{"compound": "Na2BrI", "space_group": "P4/mmm, tetragonal", "system": "P2/m-type order, 67% pairs of dissimilar atoms", "method": "MACE-MPA-0 (machine-learned potential)", "mean atomic volume [A^3/atom]": 31.4}
{"compound": "In5Ga3Sb8", "space_group": "C2/m", "method": "HSE06 hybrid DFT", "mean atomic volume [A^3/atom]": 26.3}
{"compound": "GeGaSbSe", "space_group": "P3m1, trigonal", "method": "PET-OMat-S+D3(BJ) (machine-learned potential)", "mean atomic volume [A^3/atom]": 26.5}
{"compound": "NaIn2Cl3", "space_group": "Immm, orthorhombic", "method": "DFT (PBEsol)", "mean atomic volume [A^3/atom]": 27.6}
{"compound": "Mg2AuGaSe4", "space_group": "I-42m, tetragonal", "method": "r2SCAN meta-GGA", "mean atomic volume [A^3/atom]": 25.3}
{"compound": "Cu4InGaAl2S8", "space_group": "Amm2", "method": "DFT (PBEsol)", "mean atomic volume [A^3/atom]": 18.9}
{"compound": "Pb3Be2S5", "space_group": "I4/mmm, tetragonal", "method": "HSE06 hybrid DFT", "mean atomic volume [A^3/atom]": 22.7}
{"compound": "CaRh3Sn2", "space_group": "P6/mmm, hexagonal", "method": "PET-MAD-S 1.6 (machine-learned potential)", "mean atomic volume [A^3/atom]": 19.9}
{"compound": "SrSbAsO6", "space_group": "P312, trigonal", "method": "DFT (PBEsol)", "mean atomic volume [A^3/atom]": 13.6}
{"compound": "MgMoN2", "space_group": "P6_3mc, hexagonal", "method": "DFT-LDA", "mean atomic volume [A^3/atom]": 10.5, "experiment": "MgMoN2 (P63/mmc): volume = 9.68 Å³/atom (298 K, diffraction)"}
{"compound": "LaZnGe", "space_group": "P6_3/mmc, hexagonal", "method": "SevenNet-l3i5 (machine-learned potential)", "mean atomic volume [A^3/atom]": 23.4}
{"compound": "La18Ir3CoNi2", "space_group": "P-1, triclinic", "method": "r2SCAN meta-GGA", "mean atomic volume [A^3/atom]": 34.6}